Task: estimate the EAM (force field) result for PtPd3 [P-6m2].
Answer: volume per atom 15 A^3/atom

Task: estimate the DFT-PBEsol result for ZrPdHg₂ [P4/mmm].
Answer: volume per atom 19 A^3/atom

Task: estimate the r²SCAN+SOC result for ZrTi3N2 [Amm2].
Answer: volume per atom 13 A^3/atom

Q: What does r²SCAN+rVV10 give for Li2IrCl6 [R-3]?
A: The volume per atom is 20 A^3/atom.

Q: What does DFT (r2SCAN) give for Zr₂Ag₂InSn₃ [Fmmm]?
A: The volume per atom is 21 A^3/atom.

Q: What does SevenNet-l3i5 (machine-learned potential) give for CsKTi2O12I2 [C2]?
A: The volume per atom is 17 A^3/atom.

Q: What does DFT (LDA) give for L10 VPt?
A: The volume per atom is 13 A^3/atom.
When it is measured, the volume is 14.08 Å³/atom (diffraction).

Task: estimate the DFT (r2SCAN) result for Ba₂Bi₂O₅ [Pnma].
Answer: volume per atom 21 A^3/atom